First-principles data

compound; space group; case; method; remark; highest Γ-point phonon frequency [cm-1]; observed
PbSe; -; freestanding sheet, -0.5% uniaxial strain in its plane, at right angles to a shortest lattice vector; GFN1-xTB (tight binding); without LO-TO splitting; 199; -
PbI2; -; freestanding sheet, +1% biaxial strain in its plane; PBE; without LO-TO splitting; 112; -
rock-salt TiN; -; -2% uniaxial strain along [001]; MEAM (force field); without LO-TO splitting; 544; -
NbMo2GeSi5; Cm; -; MACE-MPA-0 (machine-learned potential); without LO-TO splitting; 387; -
CuK2AsCl6; Fm-3m, No. 225; on the lattice of K2CuSbCl6; PBEsol; without LO-TO splitting; 243; -
cubic GaP; -; -; PBEsol; without LO-TO splitting; 357; highest zone-centre phonon 364.8 cm⁻¹ (far-infrared ellipsometry)
ZrPbO3; Amm2, No. 38; at 1.5 GPa; PET-OMat-S (machine-learned potential); without LO-TO splitting; 544; -
beta-Si3N4; -; -2.4% biaxial strain in the (0001) plane; r2SCAN; without LO-TO splitting; 1108; unstrained Si3N4 (P63/m): highest zone-centre phonon 1047 cm⁻¹ (Raman)
AlN; -; freestanding sheet, -0.8% biaxial strain in its plane; PBE; without LO-TO splitting; 889; -
Cs4SnPBr3; P-6m2; -; PET-MAD-S 1.6 (machine-learned potential); without LO-TO splitting; 336; -
Ni6CSn2; P-62m, No. 189; -; PBE; without LO-TO splitting; 373; -
ordered Sn0.75Si0.25C; P-43m, No. 215; +1.6% biaxial strain in the (001) plane; LDA; without LO-TO splitting; 688; -
rutile (TiO2); -; +1% biaxial strain in the (001) plane; AM05; without LO-TO splitting; 771; unstrained TiO2 (rutile, P42/mnm): highest zone-centre phonon 826 cm⁻¹ (Raman)
β-ZnPd; P4/mmm, No. 123; -2% uniaxial strain along [100]; PW91; without LO-TO splitting; 181; -
ordered In0.5Ga0.5S; P4/mmm, No. 123; -; PBEsol; without LO-TO splitting; 249; -
ZrSnS4; P2/m; -; PBE+D3(BJ); without LO-TO splitting; 329; -
InTaPCl; -; freestanding sheet; PBE; without LO-TO splitting; 437; -
AlGaNP; Pmm2, No. 25; -; PBE; without LO-TO splitting; 549; -
ordered ZnS0.5Se0.5; P3m1, No. 156; -4.5% biaxial strain in the (0001) plane, other dimensions held; PBE; without LO-TO splitting; 322; -
YReOs2Si2; Cmmm; -; PET-OMat-S (machine-learned potential); without LO-TO splitting; 438; -
Ba2ZrNbO6; P4/mmm; -; MACE-MPA-0 (machine-learned potential); without LO-TO splitting; 586; -
IrO2; P42/mnm; +0.75% biaxial strain in the (001) plane; MACE-MPA-0 (machine-learned potential); without LO-TO splitting; 643; unstrained IrO2 (rutile, P42/mnm): highest zone-centre phonon 752 cm⁻¹ (Raman scattering)
Bi2Te3; R-3m, No. 166; +0.8% biaxial strain in the (0001) plane; LDA; without LO-TO splitting; 139; unstrained Bi2Te3 (tetradymite, R-3m): highest zone-centre phonon 134 cm⁻¹ (Raman spectroscopy)
delafossite CuAlO2; R-3m; -; PBE; without LO-TO splitting; 731; highest zone-centre phonon 773 cm⁻¹ (delafossite 3R, powder, 300 K, Raman spectroscopy)
PdAuAg2; Pmm2; -; PET-MAD-S 1.6 (machine-learned potential); without LO-TO splitting; 173; -
C11b AlCr2; -; -; PBE; without LO-TO splitting; 382; -
AuPt; P4/mmm, No. 123; -; EAM (force field); without LO-TO splitting; 141; -
Zn4SbAs; P4mm; -; PET-MAD-S 1.6 (machine-learned potential); without LO-TO splitting; 166; -
Mg4EuSrSb4; P2/m, No. 10; -; PET-OMat-S (machine-learned potential); without LO-TO splitting; 252; -
hcp Cu; -; +1% uniaxial strain along [11-20]; EAM (force field); without LO-TO splitting; 255; -
Ni3Pd2CoFe2; C2/m, No. 12; -; SevenNet-0 (machine-learned potential); without LO-TO splitting; 259; -
Al2O3; R3m, No. 160; -; r2SCAN; without LO-TO splitting; 876; Al2O3 (corundum, R-3c): highest zone-centre phonon 751 cm⁻¹ (ceramic, Raman backscattering)